[HSE06@PBE] orthorhombic PbZrO₃ in No. 38: calculated E_gap = 3.66 eV
[AM05] monoclinic GaAl₃P₄ in No. 8: calculated minimum direct band gap = 1.854 eV
[HSE06@PBE] rock salt BaSe in No. 225, (001) in-plane biaxial strain of +0.75%: calculated E_gap = 2.73 eV [experimental value: unstrained BaSe (Fm-3m): band gap = 3.7 eV]
[PBEsol] tetragonal TaSbO₅ in No. 107 (remark: doubtful: it includes the strain energy of another functional's geometry): formation energy from the elements = -1.94 eV/atom
[PBE0] wurtzite AlP in P63mc: calculated minimum direct band gap = 3.971 eV [experimental value: AlP (zincblende, F-43m): smallest direct gap = 3.62 eV (298 K)]
[MACE-MPA-0 (machine-learned potential)] CdZnSiO4 in Imma: formation energy from the elements = -1.80 eV/atom
[MACE-MPA-0+D3(BJ) (machine-learned potential)] trigonal SnO₂ in No. 152: structural energy difference relative to the P6222 form = -89.75 meV atom⁻¹
[PBEsol] Ta5Al2C3 in R-3m: atomic volume = 13.5 Å³ per atom
[rev-vdW-DF2] CsRbSbTlCl6 in F-43m: formation energy from the elements = -1.51 eV/atom
[PBE] TaSi2 in Fm-3m (remark: doubtful): mean Fermi velocity ⟨vF⟩ = 5.790 10⁵ m/s
[PBE] hexagonal La₂Ni₈AlGa in No. 187: N(E) within ~0.4 eV of EF = 0.672 states/eV per atom
[PET-MAD-S 1.6 (machine-learned potential)] cubic Li₂RhAl in No. 216 (remark: without LO-TO splitting): highest optical phonon frequency at Γ = 454 cm⁻¹
[PBEsol] orthorhombic HfTiN₂ in No. 59: a = 3.094 Å, lattice parameter b = 4.372 Å, c lattice constant = 6.159 Å, theoretical density = 10.14 g/cm3, mean nearest-neighbor separation = 2.149 Å, shortest Ti nearest-neighbour distance = 2.118 Å
[r²SCAN] RbZnCO3F in P-6m2, on the lattice of KZnCO3F: mean nearest-neighbor separation = 1.679 Å, average distance from the Rb site to its 9 nearest neighbors = 2.681 Å
[EAM (force field)] 4H-Ag in P63/mmc: atomic volume = 17.1 Å³ per atom [experimental value: volume = 18.04 Å³/atom (diffraction)]
[BLYP] MoS₂, 2D slab: calculated E_gap = 1.28 eV
[LDA] monoclinic Ti₂NbN₃ in No. 12: a = 15.57 Å, lattice parameter b = 2.996 Å, c lattice constant = 5.192 Å, theoretical density = 6.704 g/cm3, mean nearest-neighbor separation = 2.096 Å, lattice parameter β (conventional cell) = 109.4 °
[PBEsol] In₅GaSe₆, 2D slab, under an in-plane biaxial strain of +1.5%: electron band mass = 0.17 m_0
[PBEsol+U] α-FeF₃, [11-20]–[1-100] shear strain: +2.25%: largest on-site spin moment = 4.320 μ_B, energy difference ΔE with respect to the unstrained lattice = 0.801 meV atom⁻¹, shear stress component = 0.921 GPa [experimental value: unstrained FeF3 (rhombohedral, R-3c): ordered moment = 4.45 μB (for Fe, neutron diffraction)]
[r²SCAN] orthorhombic PtAgCuAl in No. 47 (remark: doubtful: it includes the strain energy of another functional's geometry): formation energy from the elements = -0.36 eV/atom
[PBE] SnSe, 2D slab: E_vac − E_CBM = 3.40 eV
[PBE+D3(BJ)] hexagonal WMoO₄ in No. 187, -3% (0001) biaxial strain, out-of-plane dimension fixed (remark: without LO-TO splitting): highest optical phonon frequency at Γ = 765 cm⁻¹
[r²SCAN] trigonal MoSiC₂ in No. 156: formation energy from the elements = 0.21 eV/atom
[PBEsol] monoclinic SrTiGeO₅ in No. 14, (001) in-plane biaxial strain of -2.4%: longest Sr bond length in the first coordination shell = 2.635 Å, strain along the (001) plane normal = 1.736 %
[PBE] rhombohedral In₂AlGaO₆ in No. 146, -3% (0001) biaxial strain, out-of-plane dimension fixed: minimum optical phonon frequency ω_min at the Γ point (imaginary modes negative) = 144.4 cm⁻¹, relative permittivity εr (electronic contribution, averaged over directions) = 4.275, zero-frequency electronic refractive index (directional average) = 2.068, extraordinary minus ordinary refractive index = -0.048
[MACE-MPA-0 (machine-learned potential)] monoclinic Ba₄InNbO₈ in No. 12: formation energy from the elements = -2.70 eV/atom
[PET-OMAD-S (machine-learned potential)] B2 PtAl in No. 221, +1.5% (001) biaxial strain, out-of-plane dimension fixed: energy difference ΔE with respect to the unstrained lattice = 7.007 meV atom⁻¹, average in-plane stress (tensile positive) = 5.031 GPa
[r2SCAN+rVV10] Janus SnSSe: atomic volume = 24.6 Å³ per atom
[r²SCAN] monoclinic Sn₄SSeTe₂ in No. 6, (001) in-plane biaxial strain of +0.8%: energy difference ΔE with respect to the unstrained lattice = 0.519 meV atom⁻¹, average in-plane stress (tensile positive) = 0.339 GPa
[PBE] monoclinic NaMgBO₃ in No. 15, uniaxial strain ∥ [100]: +0.5%: static εr = 8.9
[CHGNet 0.3.0+D3(BJ) (machine-learned potential)] cubic LaAlO₃ in No. 221, uniaxial strain ∥ [110]: -3%: energy difference ΔE with respect to the unstrained lattice = 8.650 meV atom⁻¹, σ (uniaxial, tension positive) = -8.733 GPa
[PBEsol] As3InO4Se2 in Amm2: N(E) within ~0.2 eV of EF = 0.090 states/eV per atom